First-principles data

| compound | space group | case | measured | theory | remark | result |
|---|---|---|---|---|---|---|
| iron cobalt telluride Fe5CoTe6 | P-3m1 | - | - | PBE | - | density of states within about 0.4 eV of the Fermi level 1.002 states/eV per atom; spin polarisation near the Fermi level -33.57 %; largest spin moment on one atom 1.870 μB |
| magnesium zinc sulfide Mg3ZnS4 | Pm-3m | -2.25% biaxial strain parallel to (001), zero out-of-plane strain | - | PBE | without LO-TO splitting | top optical phonon 349 cm-1 |
| CsSbP2O8 | P-3 | ε_[0001] = -1.6%, uniaxial | unstrained CsSbP2O8 (P-3): volume 15.50 Å³/atom (293 K, diffraction) | PBEsol | - | volume 15.5 Å³/atom |
| terbium iron germanide TbFe6Ge6 | Cmcm | - | - | PBE | - | energy of formation -0.28 eV/atom |
| lanthanum scandium aluminum oxide LaScAl2O6 | I-42m | at 1.5 gigapascals | - | MACE-MPA-0 (machine-learned potential) | - | volume 10.4 Å³/atom |
| ZrTiO4 | Pmn21 | +2% biaxial strain in the (001) plane | - | r2SCAN | doubtful | hole mass (harmonic mean over directions) 2.598 m_e |
| Ge3Si | P3m1 | - | - | B3PW91 | - | calculated smallest direct gap 1.133 eV |
| PbSiGe2 | P3m1 | at 1.5 gigapascals | - | PBE | - | volume 26.3 Å³/atom |
| cadmium zinc sulfide CdZnS2 | P-4m2 | -4.5% axial strain along [100] at fixed cross-section | - | GW (G0W0@PBE) | - | calculated smallest direct gap 2.196 eV |
| Au3Pd2Cu2Al2 | P3m1 | +1.5% uniaxial strain along [0001], other dimensions held | - | SevenNet-0 (machine-learned potential) | - | energy relative to the unstrained cell 1.709 meV/atom; uniaxial stress, positive in tension 2.328 GPa |
| alpha-PtO2 | P-3m1 | - | PtO2 (P-3m1): band gap 1.8 eV (nanostructure, quoted from Jin et al.) | LDA | - | calculated band gap 1.24 eV |
| Mo2Pt3 | P-3m1 | - | - | MACE-MPA-0 (machine-learned potential) | - | lowest optical phonon at the zone centre (negative if imaginary) -78.09 cm⁻¹ |
| strontium cobalt tantalum oxide Sr4CoTaO8 | Cmmm | - | - | PBE+U | - | volume 13.8 Å³/atom |
| Ca2In2O5 | Ima2 | - | - | PBE | - | calculated smallest direct gap 1.020 eV |
| zirconium titanium selenide ZrTiSe4 | P2/m | biaxially strained by +0.75% in the (100) plane | - | r2SCAN+D3(BJ) | doubtful: the gap is so narrow that the bands may be crossed or inverted | calculated band gap 0.10 eV |
| GaAl2AsSb2 | P3m1 | - | - | LDA | - | lowest optical phonon at the zone centre (negative if imaginary) 44.53 cm⁻¹ |
| CsLiZnF4 | P4/mmm | at 2 GPa | - | PBE+D3 | - | hole mass (harmonic mean over directions) 1.504 m_e |
| tantalum niobium molybdenum sulfide TaNbMo2S8 | Pm | ε_[010] = -1.2%, uniaxial | - | r2SCAN+D3(BJ) | - | volume 18.4 Å³/atom |
| lutetium tantalum oxide LuTaO4 | Pnc2 | - | - | MACE-MPA-0 (machine-learned potential) | - | energy relative to the P2/c order 21.60 meV/atom |
| Al5C3N | P63mc | - | volume 11.22 Å³/atom (diffraction) | PET-MAD-S 1.6 (machine-learned potential) | - | volume 11.3 Å³/atom |
| Sn3GeS8 | - | 2D form, +1% uniaxial strain along the shortest lattice vector | - | PET-OMat-S (machine-learned potential) | - | energy relative to the unstrained cell 0.743 meV/atom; uniaxial stress, positive in tension 0.616 N/m |
| Mn2TeSe | P3m1 | ferromagnetic | - | HSE03 | - | net moment 2.50 μB/atom |
| Heusler MnNi2Sn | Fm-3m | - | volume 13.91 Å³/atom (diffraction) | r2SCAN+rVV10 | - | volume 13.5 Å³/atom |
| WMoS2Se2 | P3m1 | biaxially strained by -1.2% in the (0001) plane | - | PET-OMat-S+D3(BJ) (machine-learned potential) | - | volume 18.3 Å³/atom |
| WGe | P-6m2 | - | - | PBEsol | - | volume 15.6 Å³/atom |
| tungsten rhenium sulfide W3ReS8 | P-6m2 | - | - | PBE+D3(BJ) | - | density 7.972 g/cm³; mean distance to the nearest neighbour 2.404 Å; lattice constant a 3.150 Å; lattice constant c 24.10 Å; mean distance from the Re site to its 6 nearest neighbours 2.395 Å |
| wurtzite BeO | - | - | band gap 10.6 eV (wurtzite) | r2SCAN | - | calculated band gap 8.35 eV |
| FeCoNi2 | Pmmm | on the lattice of FeCoPt2 | - | r2SCAN | - | density of states within about 0.2 eV of the Fermi level 0.617 states/eV per atom; mean Fermi velocity 4.242 10⁵ m/s; spin polarisation near the Fermi level -52.87 %; largest spin moment on one atom 3.219 μB |
| yttrium scandium indium nitride YSc2InN4 | P2/m | biaxially strained by +0.75% in the (001) plane | - | PBEsol | - | energy relative to the unstrained cell 1.545 meV/atom; mean in-plane stress, positive in tension 3.090 GPa |
| Mo2S3Te | P3m1 | ε_[0001] = +4.5%, uniaxial | - | PBE+D3(BJ) | - | mean transverse strain -0.166 % |
| cadmium mercury telluride CdHgTe2 | P3m1 | +2% biaxial strain parallel to (0001), zero out-of-plane strain | - | Stillinger-Weber (force field) | without LO-TO splitting | top optical phonon 191 cm-1 |
| yttrium gallium nitride YGaN2 | P3m1 | in the ScGaN2 lattice | - | HSEsol | - | calculated smallest direct gap 3.017 eV |